## Tl3ThF7 in Cmcm, #63
r2SCAN+rVV10 results
atomic volume: 17 A^3/atom
measured: Tl3ThF7 (P21/m): volume 17.95 Å³/atom (293 K, diffraction)

## LiCdF3 in R3c
r2SCAN+D4 results
atomic volume: 11 A^3/atom